Compound & Symmetry & System & Theory & Result & expt. \\
\hline
Fe$_4$O$_9$Sc$_2$ & P2$_1$/c & - & PBE+U & maximum local spin moment 4.250 μB & - \\
ClCrO & - & 2D sheet, +1.6% biaxial strain in its plane & RPBE+U & maximum local spin moment 3.032 μB; total energy per atom referenced to zero strain 4.900 meV per atom; mean in-plane stress (σ$_{xx}$ + σ$_{yy}$)/2 (negative in compression) 2.385 N/m & - \\
B$_2$Na$_2$O$_7$V$_2$ & P$\bar{3}$1c & - & PBE+U & maximum local spin moment 1.860 μB & - \\
Li2NiW2O8 & P-1 & -1% biaxial strain in the (010) plane & mBJ & maximum local spin moment 1.809 μB & Li2NiW2O8 (P-1): ordered moment = 1.8 μB (for Ni, at 1.5 K, by neutron diffraction, on a powder) \\